First-principles data

Formula, Symmetry, Case, Method, Remark, Result, measured
Cs2 Mn3 Te4, No. 72, "As_Te center, 1 out of 16", PBE0, not the ground state; doubtful, calculated max. energy gap near E_F 1.350 eV; calculated ε(lowest unoccupied) − ε(highest occupied) 1.350 eV, -
Na2 O4 Rb2 Th1, No. 12, "H_i^{0} center, simulation box of 27 atoms", mBEEF, -, calculated max. energy gap near E_F 2.322 eV; calculated ε(lowest unoccupied) − ε(highest occupied) 0.000 eV, -
ordered Si0.5Ge0.5, No. 2, -, PBEsol, -, calculated max. energy gap near E_F 0.425 eV; calculated ε(lowest unoccupied) − ε(highest occupied) 0.425 eV, "Si0.5Ge0.5 (alloy, amorphous): optical gap = 1.43 eV (film, hydrogenated a-Si,Ge:H, about 50 at.% Ge, magnetron sputtered, Tauc plot)"
Bi1 Na2 O6 Ta1, No. 146, "Ge_Bi center, 1 out of 4", r2SCAN, -, calculated max. energy gap near E_F 1.319 eV; calculated ε(lowest unoccupied) − ε(highest occupied) 0.000 eV, -
Zn4SnGeO8, C2/m, -, HSE06, -, calculated max. energy gap near E_F 2.977 eV; calculated ε(lowest unoccupied) − ε(highest occupied) 2.977 eV, -
As3 H4 Mn1 N1 S6, No. 146, -, HSE06, -, calculated max. energy gap near E_F 2.784 eV; calculated ε(lowest unoccupied) − ε(highest occupied) 2.784 eV; maximum local spin moment 4.528 μB, band gap = 2.08 eV (optical absorption edge)
Bi1 K1 S1 Se1, No. 160, "S_Se^{0} center, simulation box of 28 atoms", r2SCAN, -, calculated max. energy gap near E_F 1.635 eV; calculated ε(lowest unoccupied) − ε(highest occupied) 1.635 eV, -
ordered CdSe0.5Te0.5, No. 156, "Zn_Cd center (next to 1 Se and 3 Te), 1 out of 16", PBE0, -, calculated max. energy gap near E_F 1.738 eV; calculated ε(lowest unoccupied) − ε(highest occupied) 1.738 eV, -
Cd1 Pb1 S2, No. 1, "V_S^{0} center (site 6 of 6), simulation box of 24 atoms", r2SCAN, -, calculated max. energy gap near E_F 1.087 eV; calculated ε(lowest unoccupied) − ε(highest occupied) 1.087 eV, -
Br4 Na2 Sn1, No. 65, "Tl_Sn center, 1 out of 4", r2SCAN, -, calculated max. energy gap near E_F 2.177 eV; calculated ε(lowest unoccupied) − ε(highest occupied) 0.158 eV, -
As5 Ga7 P2, No. 8, -, M08-HX, -, calculated max. energy gap near E_F 3.861 eV; calculated ε(lowest unoccupied) − ε(highest occupied) 3.861 eV, -
PbReF6, R-3, -, HSE06, -, calculated max. energy gap near E_F 3.764 eV; calculated ε(lowest unoccupied) − ε(highest occupied) 3.764 eV; maximum local spin moment 2.697 μB, -
Ag2 Cu1 Te4 V1, No. 111, "v_Cu^{0} center, simulation box of 32 atoms", HSE06, -, calculated max. energy gap near E_F 1.179 eV; calculated ε(lowest unoccupied) − ε(highest occupied) 0.000 eV, -
I4 S1 Tl6, No. 128, -, HSE06+SOC, -, calculated max. energy gap near E_F 2.075 eV; calculated ε(lowest unoccupied) − ε(highest occupied) 2.075 eV, band gap = 2.04 eV
hexagonal Na3P, P63/mmc, "neutral Na vacancy (9-fold site), 24-atom cell", r2SCAN, -, calculated max. energy gap near E_F 0.906 eV; calculated ε(lowest unoccupied) − ε(highest occupied) 0.000 eV, -
InGa2B2As5, Cm, -, HISS, -, calculated max. energy gap near E_F 0.401 eV; calculated ε(lowest unoccupied) − ε(highest occupied) 0.401 eV, -
As2 Ba1 O8 Ti1, No. 12, -, HSE06, -, calculated max. energy gap near E_F 4.353 eV; calculated ε(lowest unoccupied) − ε(highest occupied) 4.353 eV, -
2H-SiC, P63mc, -, r2SCAN, -, calculated max. energy gap near E_F 2.652 eV; calculated ε(lowest unoccupied) − ε(highest occupied) 2.652 eV, "band gap = 3.3 eV (2H, indirect)"
W3MoS6Se2, P-6m2, -, evGW0@r2SCAN, -, calculated max. energy gap near E_F 0.768 eV; calculated ε(lowest unoccupied) − ε(highest occupied) 0.768 eV, -
Al1 La3 Mg1 S7, No. 173, -, r2SCAN+D3(BJ), -, calculated max. energy gap near E_F 2.740 eV; calculated ε(lowest unoccupied) − ε(highest occupied) 2.740 eV, -
Al2 Ba1 O4, No. 40, "V_Ba^{0} center, simulation box of 42 atoms", DD-PBE0, -, calculated max. energy gap near E_F 5.202 eV; calculated ε(lowest unoccupied) − ε(highest occupied) 1.651 eV; total spin moment m_s of the cell 2 μB; maximum local spin moment 0.528 μB, "Al2 Ba1 O4 (P63): optical gap = 6.5 eV (roughly, at 10 K, by ultraviolet excitation spectroscopy, on a powder)"
chalcopyrite AgInTe2, -, -, DD-r2SCANH, -, calculated max. energy gap near E_F 1.049 eV; calculated ε(lowest unoccupied) − ε(highest occupied) 1.049 eV, band gap = 1.04 eV
K2NaInSb2, Cmce, "neutral In vacancy, 24-atom cell", DD-RSH-CAM, "doubtful: the moment doesn't fit the electron count, so bands are partly filled on this k-mesh", calculated max. energy gap near E_F 0.471 eV; calculated ε(lowest unoccupied) − ε(highest occupied) 0.000 eV; total spin moment m_s of the cell 2 μB; maximum local spin moment 0.368 μB, -
Cu3Nb2O8, P-1, "boron replacing copper (site 1 of 2), 1 in 6", r2SCAN, not the ground state, calculated max. energy gap near E_F 0.954 eV; calculated ε(lowest unoccupied) − ε(highest occupied) 0.093 eV, "Cu3Nb2O8 (P-1): band gap = 2.5 eV (film, 145 nm, 295 K, UV-vis absorption edge)"
Al1 As5 B1 Ga3, No. 8, -, HSE06, -, calculated max. energy gap near E_F 1.351 eV; calculated ε(lowest unoccupied) − ε(highest occupied) 1.351 eV, -
Cl6 Cs2 Li1 Rh1, No. 164, -, DD-r2SCANH+SOC, -, calculated max. energy gap near E_F 5.473 eV; calculated ε(lowest unoccupied) − ε(highest occupied) 5.473 eV, -
CdZnSeTe, P1, -, HSE06, -, calculated max. energy gap near E_F 1.446 eV; calculated ε(lowest unoccupied) − ε(highest occupied) 1.446 eV, -
ordered Mg0.25Cd0.75S, No. 156, "Be_Mg center, 1 out of 4", RS-DDH, -, calculated max. energy gap near E_F 2.744 eV; calculated ε(lowest unoccupied) − ε(highest occupied) 2.744 eV, -
monoclinic wolframite ScNbO4, -, -, LDA (VWN), -, calculated max. energy gap near E_F 3.513 eV; calculated ε(lowest unoccupied) − ε(highest occupied) 3.513 eV, "band gap = 4.8 eV (monoclinic wolframite-type, powder, UV-vis diffuse reflectance)"
ordered YSc1.5In0.5N3, No. 47, "Cd_In center, 1 out of 4", HSE06, -, calculated max. energy gap near E_F 1.384 eV; calculated ε(lowest unoccupied) − ε(highest occupied) 0.000 eV, -
ordered Sn0.8Ge0.2Te, No. 79, "In_Ge center, 1 out of 4", r2SCAN, -, calculated max. energy gap near E_F 0.320 eV; calculated ε(lowest unoccupied) − ε(highest occupied) 0.000 eV, -
F2 Fe1 O2 Sb1, No. 15, "Hf_Sb center, 1 out of 6", r2SCAN, -, calculated max. energy gap near E_F 1.259 eV; calculated ε(lowest unoccupied) − ε(highest occupied) 0.000 eV, -